Simulation summary

formula; symmetry; case; functional; result; experiment
CdSc2O; R3m; -; DFT (PBEsol); formation energy from the elements -1.62 eV/atom; -
ordered Sn2.5Ge0.5C2; Cm; -; HSE06 hybrid DFT; electronic density of states near the Fermi level (within about 0.2 eV) 0.022 states/eV per atom; -
Ba3SrHf4O12; Amm2; +3.6% (001) biaxial strain, out-of-plane dimension fixed; DFT (PBEsol); "lowest zone-centre optic mode frequency (negative when imaginary) -44.30 1/cm; one-third of the trace of the high-frequency dielectric tensor 4.674; static refractive index n(0) averaged over directions 2.162"; -
silicon diselenide (SiSe2); Fdd2; -; DFT (PBEsol); volume per atom 29.4 Å³/atom; SiSe2 (Ibam): volume 28.28 Å³/atom (diffraction)
barium yttrium oxide (BaY2O4); Fd-3m; +0.75% isotropic strain within the (110) plane; r2SCAN meta-GGA; "density 5.065 g cm⁻³; mean nearest-neighbour (NN) spacing 2.336 Å; distance from oxygen to the closest atom in its first coordination shell 2.302 Å; maximum distance from O to its first-shell neighbors 2.523 Å; lattice strain perpendicular to the (110) planes -0.746 %"; -
wolframite-type magnesium molybdate; P2/c; -3.6% isotropic strain within the (001) plane; PET-OMat-S (machine-learned potential); "strain energy 22.49 meV/atom; mean in-plane stress σ∥ (positive = tensile) -9.548 GPa"; -
RbAuSeTe2; C2/c; -; DFT (PBEsol); volume per atom 33.1 Å³/atom; -
Ti3SO5; P31m; -; PBEsol+DMFT; "largest local d moment surviving at long times in the paramagnet 0.016 μB; maximum instantaneous local moment of a d shell 1.216 μB"; -
MgLaLuSiO6; R3; -; r²SCAN+D4; volume per atom 10.6 Å³/atom; -
BaHSCl; P6_3mc; -; HSE06 hybrid DFT; calculated Eg (direct) 4.891 eV; -
ScPd2Cu; P4/mmm; -; DFT (PBEsol); volume per atom 14.6 Å³/atom; -
FeB; Cmcm; -1.2% biaxial strain in the (001) plane; MACE-MPA-0 (machine-learned potential); lowest zone-centre optic mode frequency (negative when imaginary) 233.0 1/cm; -
CsRbTeSe; P3m1; -; N12-SX; calculated band gap 1.63 eV; -
Zr2P2O; C2/m; -2% isotropic strain within the (100) plane; DFT (PBEsol); "electronic density of states near the Fermi level (within about 0.2 eV) 0.178 states/eV per atom; strain energy 11.04 meV/atom; mean in-plane stress σ∥ (positive = tensile) -5.035 GPa"; -
Ba2GeO4; I4/mmm; -; WC; calculated band gap 2.45 eV; -
Ga2SbSe; C2/m; -; HISS; calculated band gap 0.00 eV; -